Computed values

According to PBEsol, rhombohedral Bi2 Fe1 O6 Sc1 (R3, No. 146) (+2.25% biaxial strain in the (0001) plane) (remark: not the ground state) has a cell volume per atom of 13.3 Å³ per atom.

At the PET-OMAD-S (machine-learned potential) level, Pb4S3Se (R-3m) shows a cell volume per atom of 26.4 Å³ per atom.

According to SevenNet-0 (machine-learned potential), monoclinic aluminum tantalate (AlTaO<sub>4</sub>) (C2/m, No. 12) (-1% biaxial strain in the (001) plane) has a cell volume per atom of 11.9 Å³ per atom. Experiment gives unstrained AlTaO4 (C2/m) a volume of 11.73 Å³/atom (diffraction).

At the PET-OMAD-S (machine-learned potential) level, Si5CGe4 (R3m) (+1% uniaxial strain along [1-100]) shows a cell volume per atom of 19.0 Å³ per atom.

According to PBEsol, tetragonal O6 Pb2 Ru1 Sn1 (P4/mmm, No. 123) has a cell volume per atom of 12.8 Å³ per atom.

At the PBEsol level, rhombohedral Al2 As5 B1 Ga1 In1 (R3m, No. 160) shows a cell volume per atom of 22.0 Å³ per atom.

At the PBE level, Fe4CoPt3 (I4/mmm) shows a cell volume per atom of 13.4 Å³ per atom.

At the MACE-MPA-0 (machine-learned potential) level, rhombohedral C3 Ti4 (R3m, No. 160) (+1% uniaxial strain along [0001]) shows a cell volume per atom of 11.8 Å³ per atom.